DFT results

| Formula | Space group | Case | Theory | Cell volume per atom [Å³ per atom] | lab value |
|---|---|---|---|---|---|
| CuAu$_2$GeP$_2$ | P$\bar{1}$ | - | r2SCAN+rVV10 | 17.9 | - |
| Mg2MnWN4 | Pmn21 | - | HSE06 hybrid DFT | 12.9 | - |
| arsenic telluride | Cmc2$_1$ | - | r2SCAN+D4 | 35.5 | As2Te3 (C2/m): volume 28.45 Å³/atom (diffraction) |
| Mg$_7$Ni$_2$Mn$_7$O$_{16}$ | P$\bar{4}$2m | - | r2SCAN+U | 10.0 | - |
| Ni$_2$CuSi$_2$ | P2$_1$/m | - | r2SCAN meta-GGA | 11.5 | - |
| GeSb$_2$O$_7$ | C222$_1$ | - | r2SCAN+rVV10 | 10.8 | - |
| ZrTi$_2$Ni$_3$As | P1 | spin-restricted | r2SCAN meta-GGA | 14.4 | - |
| Ba5Pa3Te12 | P-62m | - | r2SCAN+rVV10 | 39.3 | - |
| Sr4NiO5 | P-3m1 | - | r2SCAN+U | 17.5 | - |
| NaFe$_4$Sb$_{12}$ | Cm | - | r2SCAN meta-GGA | 24.2 | - |
| Cs$_3$Au$_3$Sn$_2$ | R$\bar{3}$m | - | r2SCAN meta-GGA | 40.3 | - |
| PaIr$_3$B$_2$ | P6/mmm | - | r2SCAN meta-GGA | 14.2 | - |
| CuNiGeO4 | Imma | - | r2SCAN+U | 10.1 | - |
| Ti$_3$Fe$_4$Ge$_6$ | P2$_1$/m | - | GGA-PBEsol | 14.1 | - |
| Cu$_5$InSe$_4$ | P3m1 | - | r2SCAN+rVV10 | 19.6 | - |
| Sr2Zn2TiN4 | P-1 | - | r2SCAN meta-GGA | 14.8 | - |
| CuNbO4 | P21/m | - | r2SCAN meta-GGA | 11.9 | - |
| Ta$_4$Ge | I$\bar{4}$ | - | r2SCAN meta-GGA | 17.6 | - |
| Ca$_2$In$_5$Bi | Pbam | - | r2SCAN meta-GGA | 26.8 | - |
| Ba$_2$Ge$_2$Bi | P2$_1$/m | - | r2SCAN meta-GGA | 36.9 | - |
| MgWAg$_2$ | P4/nmm | - | r2SCAN meta-GGA | 17.3 | - |
| Mg$_3$Ni$_2$Fe$_7$O$_{15}$F | R3m | - | r2SCAN meta-GGA | 10.7 | - |
| Ti$_3$Ag$_2$Ge$_3$ | Pmmn | - | r2SCAN meta-GGA | 16.6 | - |
| In$_2$Ge$_3$N$_4$ | P2$_1$/m | - | r2SCAN meta-GGA | 16.1 | - |